Calculated properties

DFT (PBEsol) run on TlAlPAs (space group P3m1) (remark: doubtful) finished: Voigt–Reuss–Hill shear modulus = 27.70 GPa, VRH Young's modulus = 72.52 GPa, elastic stiffness c11 = 100.6 GPa, elastic stiffness c12 = 50.17 GPa, elastic stiffness c13 = 34.96 GPa, elastic stiffness c33 = 129.7 GPa
PET-OMat-S (machine-learned potential) run on InGaAlAs₃ (space group P3m1) finished: Voigt–Reuss–Hill shear modulus = 31.89 GPa, VRH Young's modulus = 80.60 GPa, elastic stiffness c11 = 104.1 GPa, elastic stiffness c12 = 34.99 GPa, elastic stiffness c13 = 29.94 GPa, elastic stiffness c33 = 113.9 GPa
PET-OMAD-S+D3(BJ) (machine-learned potential) run on CsPbI₃ (space group Pm3̄m), cell parameters taken from CsPbBr₃ finished: Voigt–Reuss–Hill shear modulus = 14.20 GPa, VRH Young's modulus = 38.22 GPa, elastic stiffness c11 = 106.2 GPa, elastic stiffness c12 = 8.98 GPa, elastic stiffness c44 = 4.11 GPa, Poisson's ratio νH in the Hill approximation = 0.346
SevenNet-l3i5 (machine-learned potential) run on Ba2HgFeS4 (space group P4/mmm) finished: Voigt–Reuss–Hill shear modulus = 11.95 GPa, VRH Young's modulus = 32.62 GPa, elastic stiffness c11 = 60.23 GPa, elastic stiffness c12 = 32.38 GPa, elastic stiffness c13 = 24.80 GPa, elastic stiffness c33 = 79.07 GPa
rev-vdW-DF2 run on HfSe₂ (space group Pa3̄) finished: Voigt–Reuss–Hill shear modulus = 34.64 GPa, VRH Young's modulus = 92.29 GPa, relative energy (octahedral 1T polymorph taken as zero) = 318.0 meV per atom, Poisson's ratio νH in the Hill approximation = 0.332, polycrystalline longitudinal sound velocity = 4.182 km/s, polycrystalline transverse sound velocity = 2.096 km/s
PET-OMAD-S+D3(BJ) (machine-learned potential) run on Cd2AsBr (space group P3m1) (remark: doubtful: the cell is unstable against strain in DFT) finished: Voigt–Reuss–Hill shear modulus = 7.37 GPa, VRH Young's modulus = 20.63 GPa, elastic stiffness c11 = 69.55 GPa, elastic stiffness c12 = 47.02 GPa, elastic stiffness c13 = 16.14 GPa, elastic stiffness c33 = 39.12 GPa
r2SCAN meta-GGA run on wurtzite SiGe (space group P6₃mc) finished: Voigt–Reuss–Hill shear modulus = 63.88 GPa, VRH Young's modulus = 153.2 GPa, structural energy difference relative to the P3m1 form = 0.07 meV per atom, Poisson's ratio νH in the Hill approximation = 0.199, HV (empirical estimate) = 9.646 GPa
SevenNet-l3i5 (machine-learned potential) run on ScInO₃ (space group R32) finished: Voigt–Reuss–Hill shear modulus = 64.44 GPa, VRH Young's modulus = 170.8 GPa, elastic stiffness c11 = 268.0 GPa, elastic stiffness c12 = 141.1 GPa, elastic stiffness c13 = 111.9 GPa, elastic stiffness c33 = 219.4 GPa
rev-vdW-DF2 run on 4H-SiC (space group P63mc), started as P63mc (form 1) finished: Voigt–Reuss–Hill shear modulus = 187.1 GPa, VRH Young's modulus = 435.2 GPa, structural energy difference relative to the P6̄m2 form = -530.6 meV per atom, Poisson's ratio νH in the Hill approximation = 0.163, HV (empirical estimate) = 28.25 GPa [observed: Young's modulus = 440 GPa (4-layer polytype, ceramic, mixed 4H/6H, powder with 0.22 wt% O, 3.19 g/cm3), Poisson's ratio = 0.14 (4H, single crystal, 298 K), Knoop hardness = 23.9 GPa (4-layer polytype, ceramic, 300 g load, mixed 4H/6H, powder with 0.98 wt% O, 3.12 g/cm3); SiC (phase not stated): shear modulus = 190 GPa (ceramic, approximate value)]
SevenNet-0 (machine-learned potential) run on ScTi₆Sn₆ (space group P6/mmm) finished: Voigt–Reuss–Hill shear modulus = 24.30 GPa, VRH Young's modulus = 66.59 GPa, elastic stiffness c11 = 108.8 GPa, elastic stiffness c12 = 78.72 GPa, elastic stiffness c13 = 66.50 GPa, elastic stiffness c33 = 127.4 GPa
r2SCAN meta-GGA run on BaCaZr₂O₆ (space group P4/mmm) finished: Voigt–Reuss–Hill shear modulus = 86.19 GPa, VRH Young's modulus = 220.3 GPa, elastic stiffness c11 = 332.3 GPa, elastic stiffness c12 = 85.96 GPa, elastic stiffness c13 = 78.81 GPa
r2SCAN+D3(BJ) run on AgInS2 (space group I-42d), on the lattice of AgInSe2 finished: Voigt–Reuss–Hill shear modulus = 17.69 GPa, VRH Young's modulus = 44.33 GPa, elastic stiffness c11 = 43.93 GPa, elastic stiffness c12 = 21.18 GPa, elastic stiffness c13 = 23.14 GPa
DFT-LDA run on AlP (space group F-43m), on the lattice of AlAs finished: Voigt–Reuss–Hill shear modulus = 45.06 GPa, VRH Young's modulus = 106.1 GPa, elastic stiffness c11 = 99.24 GPa, elastic stiffness c12 = 32.43 GPa, elastic stiffness c44 = 55.07 GPa
PET-OMat-S (machine-learned potential) run on Si7C3Ge4 (space group R3m) finished: Voigt–Reuss–Hill shear modulus = 51.82 GPa, VRH Young's modulus = 131.7 GPa, elastic stiffness c11 = 143.6 GPa, elastic stiffness c12 = 46.77 GPa, elastic stiffness c13 = 68.65 GPa, elastic stiffness c33 = 238.9 GPa
Stillinger-Weber (force field) run on Cd6HgTe7 (space group R3m) finished: Voigt–Reuss–Hill shear modulus = 19.06 GPa, VRH Young's modulus = 49.76 GPa, elastic stiffness c11 = 70.20 GPa, elastic stiffness c12 = 30.05 GPa, elastic stiffness c13 = 27.52 GPa, elastic stiffness c33 = 72.66 GPa
PET-OMat-S (machine-learned potential) run on Ir₃Ni₅ (space group Cmm2) finished: Voigt–Reuss–Hill shear modulus = 108.5 GPa, VRH Young's modulus = 283.4 GPa, Poisson's ratio νH in the Hill approximation = 0.306, polycrystalline longitudinal sound velocity = 5.146 km/s, polycrystalline transverse sound velocity = 2.722 km/s, θD^el = 392.1 K
MACE-MPA-0 (machine-learned potential) run on Li2BiNbO6 (space group R3) finished: Voigt–Reuss–Hill shear modulus = 29.23 GPa, VRH Young's modulus = 77.61 GPa, elastic stiffness c11 = 158.3 GPa, elastic stiffness c12 = 75.27 GPa, elastic stiffness c13 = 26.50 GPa, elastic stiffness c33 = 121.5 GPa
PET-MAD-S 1.6+D3(BJ) (machine-learned potential) run on Ga₅Al₂P₂As₅ (space group R3m) finished: Voigt–Reuss–Hill shear modulus = 42.74 GPa, VRH Young's modulus = 106.8 GPa
PET-MAD-S 1.6 (machine-learned potential) run on Pb₃Si (space group R3m) finished: Voigt–Reuss–Hill shear modulus = 13.47 GPa, VRH Young's modulus = 36.19 GPa, elastic stiffness c11 = 57.01 GPa, elastic stiffness c12 = 30.35 GPa, elastic stiffness c13 = 27.00 GPa, elastic stiffness c33 = 63.20 GPa
PET-MAD-S 1.6+D3(BJ) (machine-learned potential) run on wurtzite GaN finished: Voigt–Reuss–Hill shear modulus = 110.0 GPa, VRH Young's modulus = 277.1 GPa, elastic stiffness c11 = 353.0 GPa, elastic stiffness c12 = 130.3 GPa, elastic stiffness c13 = 95.08 GPa, elastic stiffness c33 = 387.2 GPa [observed: shear modulus = 123 GPa (isotropic average of measured elastic constants), Young's modulus = 290 GPa, C11 = 390 GPa (wurtzite, single crystal, bulk), C12 = 145 GPa (298 K), C13 = 106 GPa (single crystal, 300 K), C33 = 398 GPa (single crystal, 300 K)]
DFT (PBE) run on ZnZrF₆ (space group Fm3̄m), cell parameters taken from NiZrF₆ finished: Voigt–Reuss–Hill shear modulus = 31.11 GPa, VRH Young's modulus = 83.75 GPa, elastic stiffness c11 = 190.3 GPa, elastic stiffness c12 = 40.85 GPa, elastic stiffness c44 = 15.68 GPa
PET-OMAD-S (machine-learned potential) run on beta-brass (CuZn) finished: Voigt–Reuss–Hill shear modulus = 31.09 GPa, VRH Young's modulus = 86.01 GPa, elastic stiffness c11 = 125.8 GPa, elastic stiffness c12 = 120.9 GPa, elastic stiffness c44 = 92.28 GPa, Poisson's ratio νH in the Hill approximation = 0.383 [observed: shear modulus = 36.9 GPa (298 K, Hill average of single-crystal elastic constants, ultrasonic), C11 = 129.1 GPa (bcc, single crystal, ordered), C12 = 109.7 GPa (experiment), C44 = 82.4 GPa (experiment), Poisson's ratio = 0.356 (298 K, adiabatic, Hill average of single-crystal elastic constants, ultrasonic); CuZn (bcc): Young's modulus = 98.067 GPa (polycrystal)]
MACE-MPA-0 (machine-learned potential) run on ZnZrO₂Se (space group P4/mmm) finished: Voigt–Reuss–Hill shear modulus = 35.04 GPa, VRH Young's modulus = 93.53 GPa, elastic stiffness c11 = 332.9 GPa, elastic stiffness c12 = 55.39 GPa, elastic stiffness c13 = 30.88 GPa, elastic stiffness c33 = 96.41 GPa
PET-OMAD-S (machine-learned potential) run on Ti₂NbTa₂C₅ (space group Imm2) finished: Voigt–Reuss–Hill shear modulus = 159.4 GPa, VRH Young's modulus = 399.3 GPa, Poisson's ratio νH in the Hill approximation = 0.253, polycrystalline longitudinal sound velocity = 7.082 km/s, polycrystalline transverse sound velocity = 4.074 km/s, θD^el = 614.0 K
MACE-MPA-0 (machine-learned potential) run on Cd₂LaSbO₆ (space group R3̄) finished: Voigt–Reuss–Hill shear modulus = 56.21 GPa, VRH Young's modulus = 146.8 GPa, elastic stiffness c11 = 228.8 GPa, elastic stiffness c12 = 104.5 GPa, elastic stiffness c13 = 81.58 GPa, elastic stiffness c33 = 165.5 GPa
PET-OMat-S (machine-learned potential) run on Ru2P (space group Fm-3m) finished: Voigt–Reuss–Hill shear modulus = 55.31 GPa, VRH Young's modulus = 153.7 GPa, elastic stiffness c11 = 393.7 GPa, elastic stiffness c12 = 151.7 GPa, elastic stiffness c44 = 30.72 GPa, Poisson's ratio νH in the Hill approximation = 0.390
PBE+D3 run on AgGaTe₂ (space group I4̄2d) finished: Voigt–Reuss–Hill shear modulus = 15.91 GPa, VRH Young's modulus = 42.83 GPa, elastic stiffness c11 = 61.55 GPa, elastic stiffness c12 = 39.03 GPa, elastic stiffness c13 = 39.99 GPa
SevenNet-0 (machine-learned potential) run on Sr₂Ti₂P₂OF₂ (space group I4/mmm) finished: Voigt–Reuss–Hill shear modulus = 39.60 GPa, VRH Young's modulus = 102.8 GPa, elastic stiffness c11 = 205.3 GPa, elastic stiffness c12 = 63.27 GPa, elastic stiffness c13 = 51.13 GPa, elastic stiffness c33 = 90.18 GPa
SevenNet-l3i5+D3(BJ) (machine-learned potential) run on In₃AlP₂Sb₂ (space group R3m) finished: Voigt–Reuss–Hill shear modulus = 18.80 GPa, VRH Young's modulus = 50.31 GPa, elastic stiffness c11 = 79.09 GPa, elastic stiffness c12 = 40.59 GPa, elastic stiffness c13 = 33.30 GPa, elastic stiffness c33 = 92.99 GPa
WC run on Ti3Cu (space group Pm-3n) finished: Voigt–Reuss–Hill shear modulus = 58.03 GPa, VRH Young's modulus = 152.0 GPa, elastic stiffness c11 = 235.9 GPa, elastic stiffness c12 = 81.74 GPa, elastic stiffness c44 = 47.93 GPa, Poisson's ratio νH in the Hill approximation = 0.310
GFN1-xTB (tight binding) run on Al₂GaP₂As (space group Cm) finished: Voigt–Reuss–Hill shear modulus = 35.47 GPa, VRH Young's modulus = 90.52 GPa, Poisson's ratio νH in the Hill approximation = 0.276, HV (empirical estimate) = 5.356 GPa, polycrystalline longitudinal sound velocity = 5.895 km/s, polycrystalline transverse sound velocity = 3.279 km/s
SevenNet-0 (machine-learned potential) run on ZrHfMo₄N₆ (space group P3̄m1) finished: Voigt–Reuss–Hill shear modulus = 109.7 GPa, VRH Young's modulus = 299.3 GPa, elastic stiffness c11 = 456.7 GPa, elastic stiffness c12 = 261.0 GPa, elastic stiffness c13 = 301.0 GPa, elastic stiffness c33 = 794.6 GPa